{"compound": "Zr₃Ga₂N", "space_group": "P4₁32, No. 213", "method": "r2SCAN meta-GGA", "formation energy from the elements [eV atom⁻¹]": -1.0}
{"compound": "Ru₃Rh₅", "space_group": "Pmm2, No. 25", "method": "r2SCAN meta-GGA", "formation energy from the elements [eV atom⁻¹]": 0.0}
{"compound": "CsYZnTe₃", "space_group": "Cmcm, No. 63", "method": "HSE06 hybrid DFT", "HSE06 lattice thermal conductivity in the a direction at 300 K from the phonon BTE [W/(m·K)]": 1.36, "κ_L along b at 300 K (BTE, HSE06) [W/(m·K)]": 0.32, "c-axis κ_l at T = 300 K obtained by solving the BTE at the HSE06 level [W/(m·K)]": 0.83, "phonon mean-free-path at a normalised accumulated thermal conductivity of 0.5 at 300 K (Peierls–Boltzmann equation, HSE06) [nm]": 7.8, "isotopically pure mean κ_L at 300 K (HSE06, BTE) [W/(m·K)]": 0.84, "proportion of heat-carrying phonon scattering due to 4-phonon interactions at 300 K (Peierls-Boltzmann equation, HSE06 hybrid functional) [%]": 16.0}
{"compound": "Sc₆Fe₂Al", "space_group": "Immm, No. 71", "system": "(101) surface plane", "method": "r2SCAN meta-GGA", "E_surf [J/m^2]": 1.5}
{"compound": "AgZnGaSe₃", "space_group": "Cm, No. 8", "method": "ensemble Monte Carlo (on r2SCAN's valleys corrected by HSE06)", "electron drift velocity reduction from E_peak to 2E_peak [%]": 27, "peak drift velocity v_p of electrons [10⁷ cm/s]": 1.88, "field required for 90% of maximum electron velocity [kV/cm]": 14, "Monte Carlo electron mobility along the field [cm2/V·s]": 1500, "electric field at peak electron drift velocity [kV/cm]": 19, "mean electron energy ⟨E⟩ (F = 100 kV/cm) [eV]": 1.009}
{"compound": "Lu₂O₂(O₂)", "space_group": "C2/m, No. 12", "method": "HSE06 hybrid DFT", "theoretical direct gap E_g^dir [eV]": 5.96, "theoretical band-gap energy (incl. SOC) [eV]": 5.90}
{"compound": "ScHf₂Sb", "space_group": "Cmcm, No. 63", "method": "r2SCAN meta-GGA", "V/N [Å^3/atom]": 23}
{"compound": "KTa₂Te₄", "space_group": "Pmm2, No. 25", "method": "r2SCAN+rVV10", "total magnetic moment per atom [μB/atom]": 0.0}
{"compound": "MgHg3S4", "space_group": "I-42m", "system": "temperature: 300", "method": "r2SCAN meta-GGA", "lattice thermal conductivity along the most conductive direction at 300 K (BTE, r2SCAN) [W/(m·K)]": 0.59, "mean κ_lat at 300 K with no phonon–isotope scattering (r2SCAN phonon BTE) [W/(m·K)]": 0.57, "proportion of heat-carrying phonon scattering due to four-phonon interactions in an r2SCAN BTE calculation at 300 K [%]": 48.0, "thermal-conductivity-weighted median phonon mean free path at 300 K from r2SCAN BTE calculations [nm]": 12.2, "aa component of the lattice thermal conductivity tensor at 300 K (BTE with r2SCAN force constants) [W/(m·K)]": 0.59, "lattice contribution to the thermal conductivity along b at 300 K (Boltzmann transport, r2SCAN meta-GGA) [W/(m·K)]": 0.59}
{"compound": "Mg₃HgTe₄", "space_group": "P-43m, No. 215", "system": "(110) surface plane", "method": "r2SCAN meta-GGA", "E_surf [J/m^2]": 0.3}
{"compound": "Y₂CuGe₄O₁₂", "space_group": "P-1, No. 2", "system": "(110) surface plane", "method": "r2SCAN meta-GGA", "E_surf [J/m^2]": 0.8}
{"compound": "CaNdAlO₄", "space_group": "I4mm, No. 107", "method": "HSE06 hybrid DFT", "remark": "4f moments left out", "total magnetic moment per atom [μB/atom]": 0.0}
{"compound": "Cd2SeS", "space_group": "R3m", "system": "(01-18) surface", "method": "r2SCAN meta-GGA", "E_surf [J/m^2]": 0.4}
{"compound": "Nb5Se2", "space_group": "I4/mmm", "method": "vdW-DF3-opt2", "formation energy from the elements [eV atom⁻¹]": -0.5}
{"compound": "Y₅Ge₃", "space_group": "P6₃/mcm, No. 193", "method": "r2SCAN meta-GGA", "K_0 [GPa]": 74}
{"compound": "NbNiP₂", "space_group": "Pnma, No. 62", "method": "r2SCAN meta-GGA", "formation energy from the elements [eV atom⁻¹]": -0.8}
{"compound": "LiNiCoF₆", "space_group": "P4₂nm, No. 102", "method": "r2SCAN+U", "theoretical VBM–CBM gap [eV]": 1.9}
{"compound": "Ag₈Sn₃", "space_group": "C2/m, No. 12", "method": "r2SCAN meta-GGA", "plasma energy ħω_p (r2SCAN) [eV]": 6.06, "electrical resistivity of a square nanowire 8 nm wide at 300 K (r2SCAN) [μΩ·cm]": 25.8, "phonon contribution to the resistivity at 77 K (Ziman formula, r2SCAN meta-GGA) [μΩ·cm]": 3.32, "r2SCAN Drude scattering time τ at 300 K [fs]": 8.8, "r2SCAN relative temperature coefficient of the electron-phonon resistivity, d(ln ρ)/dT, at 300 K [% per K]": 0.341, "maximum-to-minimum directional resistivity ratio from the r²SCAN functional": 1.80}
{"compound": "ErSiO", "space_group": "R-3m", "method": "HSE06 with spin-orbit coupling where it matters, over all directions", "remark": "without spin-orbit coupling", "m_e* [m_0]": 0.95}
{"compound": "Os₂Al₃", "space_group": "I4/mmm, No. 139", "method": "r2SCAN+rVV10", "volumetric mass density [g/cm3]": 11.28, "energy above the lowest-energy combination of other phases [meV/atom]": 17, "cohesive energy per atom [eV atom⁻¹]": 6.22, "density of states at the Fermi level [per eV per atom]": 0.30}
{"compound": "α-BaCu₂Se₂", "measured": "thermal conductivity = 0.68 W/(m K) (polycrystal, 94% dense, 295 K, laser flash)", "method": "Boltzmann equation in r2SCAN+rVV10", "Wigner coherence term as a fraction of the total lattice thermal conductivity at 300 K (r2SCAN, Boltzmann transport) [%]": 23.00, "κ_L anisotropy (max/min) at 300 K from the r²SCAN phonon BTE": 1.34, "300 K lattice thermal conductivity (LTC) in the lowest-κ direction from r2SCAN Boltzmann transport calculations [W/(m·K)]": 0.75, "average relative linewidth ⟨Γ/ω⟩ at 300 K from the r2SCAN phonon Boltzmann equation [%]": 6.80, "κ_l,avg (300 K, phonon BTE, r2SCAN) [W/(m·K)]": 0.86}
{"compound": "In₃Te₂Se₂", "space_group": "R-3m, No. 166", "method": "r2SCAN+rVV10", "V/N [Å^3/atom]": 28}
{"compound": "Pd₃Ge₂", "space_group": "Cmcm, No. 63", "system": "(110) surface plane", "method": "r2SCAN+rVV10", "work function φ [eV]": 4.7}
{"compound": "Ho₃N₂", "space_group": "P-3m1, No. 164", "system": "(10-11) surface plane", "method": "r2SCAN meta-GGA", "E_surf [J/m^2]": 1.4}